Simulation summary

We ran HSE06@PBE on Ge8S2Se5Te (Pm) (+2% uniaxial strain along [100], other dimensions held) and found that its computed Eg^dir is 1.274 eV. We ran LCBOP (force field) on rhombohedral graphite (carbon) (started as R-3m (form 1)) (remark: doubtful: it includes the strain energy of another functional's geometry) and found that its energy relative to the diamond cubic phase is -23.82 meV/atom. When MnPd (C2/m) (at 3 GPa) is calculated with DFT (PBEsol), the DOS near EF (about ±0.4 eV) is 0.756 states/eV per atom and the largest local magnetic moment (spin contribution) is 3.486 μ_B. Measurements on MnPd (CuAuI type, P4/mmm) at ambient pressure find an ordered moment of 4.4 μB (for Mn, 298 K, neutron diffraction). When CaMgAsI (Pmm2, No. 25) (+3% biaxial strain in the (001) plane, other dimensions held) is calculated with DFT (PBEsol) (remark: without LO-TO splitting), the highest optical phonon frequency at Γ is 309 cm-1. We ran vdW-DF on Si₃C₂Ge (I-4m2, No. 119) (+0.8% uniaxial strain along [110]) and found that its DOS near EF (about ±0.2 eV) is 0.195 states/eV per atom. When Cd₂Be₂ZnTe₅ (R3m, No. 160) is calculated with SevenNet-0 (machine-learned potential) (remark: without LO-TO splitting), the highest optical phonon frequency at Γ is 429 cm-1. We ran DFT (PBEsol) on antiperovskite Y₃InC (-2.4% biaxial strain in the (110) plane) and found that its V/N is 22.2 Å³ per atom. When orthorhombic tridymite (silica) (C222₁, No. 20) is calculated with DFT (PBE) (remark: without LO-TO splitting), the highest optical phonon frequency at Γ is 1220 cm-1. Experiment gives SiO2 (P42/mnm) a highest zone-centre phonon of 966.2 cm⁻¹ (Raman). We ran DFT (PBEsol) on Pb2TiCrO6 (P4/mmm) (remark: doubtful: it includes the strain energy of another functional's geometry) and found that its formation energy from the elements is -2.08 eV per atom. When PtNiSi (P6₃/mmc, No. 194) is calculated with optB88-vdW (remark: doubtful: it relaxed to a cell whose proportions differ from the given one's by over 8%), the formation energy from the elements is -0.38 eV per atom. We ran DFT-LDA on CrPdOSe (Pm) and found that its lattice constant a is 5.126 Å, its lattice constant b is 3.037 Å, its unit-cell edge length c is 7.133 Å, its crystallographic density Dx is 7.797 g/cm^3, its average distance from each atom to its closest neighbor is 2.059 Å and its conventional unit cell angle β is 103.5 °. When InAlSb2 (P3m1) (+1% uniaxial strain along [11-20]) is calculated with DFT-LDA, the me* is 0.09 m0. When Cd₄S₃Se (Amm2, No. 38) (+3% uniaxial strain along [010], other dimensions held) is calculated with hybrid DFT (HSE06), the computed Eg^dir is 1.665 eV. When YAlO₃ (yttrium orthoaluminate) (R-3c, No. 167) (-3.6% uniaxial strain along [0001]) is calculated with GW (G0W0 from PBE), the computed Eg is 6.87 eV. When L10 iron platinum is calculated with WC, the net magnetic moment μ is 1.60 μB/atom. Experiment gives it a net moment of 1.7 μB/atom. When TiNbCuAl5 (P4/mmm) is calculated with DFT (r2SCAN), the formation energy from the elements is -0.30 eV per atom.